Benchmark for BeGeN2 (Pmc21)

Band gap: calculated: r2SCAN+rVV10 3.91 eV; TASK 4.47 eV; HSEsol 4.95 eV; evGW0 5.51 eV; HSE 4.86 eV; DD-r2SCANH with spin-orbit coupling 5.50 eV; an optimally tuned hybrid with spin-orbit coupling 5.40 eV; DD-RSH-CAM with spin-orbit coupling 5.47 eV; r²SCAN 3.91 eV | measured: 4.9 eV (powder, diffuse reflectance)